Q: What does GGA-PBE give for Fe$_2$Co$_3$Cu$_3$ (space group P4mm)?
A: The D(E) averaged from about 0.2 eV below to about 0.2 eV above E$_F$ is 0.846 states/eV per atom, the spin polarization around the Fermi energy is -60.42 % and the largest on-site spin moment is 2.721 μ_B.

Q: What does GGA-PBEsol give for YAg (space group Pm-3m)?
A: The D(E) averaged from about 0.2 eV below to about 0.2 eV above E$_F$ is 0.650 states/eV per atom, the average Fermi velocity is 5.443 10⁵ m/s, the shear modulus (VRH average) is 32.57 GPa, the Hill-averaged Young's modulus is 85.35 GPa, the single-crystal elastic constant C11 is 108.9 GPa and the single-crystal elastic constant C12 is 58.08 GPa.
As measured, YAg (Pm-3m) has a C11 of 102.4 GPa (300 K, experiment quoted from Morris et al. 2004) and a C12 of 54 GPa (300 K, experiment quoted from Morris et al. 2004).

Task: estimate the r2SCAN+rVV10 result for AsNbS$_4$ (space group P$\bar{6}$m2) (constrained to the SbNbS$_4$ lattice).
Answer: D(E) averaged from about 0.2 eV below to about 0.2 eV above E$_F$ 0.764 states/eV per atom

Q: What does r2SCAN+rVV10 give for WSnTe$_4$ (space group P3m1)?
A: The D(E) averaged from about 0.2 eV below to about 0.2 eV above E$_F$ is 0.430 states/eV per atom.